{"formula": "PtCu2Al", "sg": "Fm-3m", "xc": "GGA-PBEsol", "volume [Å³/atom]": 13}
{"formula": "Ag1 In2 Ti1", "sg": "#156", "xc": "GGA-PBEsol", "volume [Å³/atom]": 20}
{"formula": "cobalt(II) telluride", "sg": "#194", "xc": "GGA-PBE", "volume [Å³/atom]": 18}
{"formula": "B1 La1 N1 Ni1", "sg": "#129", "xc": "GGA-PBE", "volume [Å³/atom]": 13, "measured": "volume = 13.29 Å³/atom (diffraction)"}
{"formula": "Ag1 Cu2 Sb1", "sg": "#187", "xc": "GGA-PBE", "volume [Å³/atom]": 18}
{"formula": "silver", "case": "biaxial ε∥ = +1.5%, (001) plane", "xc": "GGA-PBEsol", "remark": "doubtful: the k-mesh, or the interpolation on it, may be too coarse", "volume [Å³/atom]": 17, "measured": "unstrained Ag (Fm-3m): volume = 16.87 Å³/atom (diffraction)"}
{"formula": "cubic trivanadium silicide", "xc": "r²SCAN", "volume [Å³/atom]": 13, "measured": "volume = 13.30 Å³/atom (diffraction)"}
{"formula": "B4 magnesium selenide", "xc": "GGA-PBEsol", "volume [Å³/atom]": 26}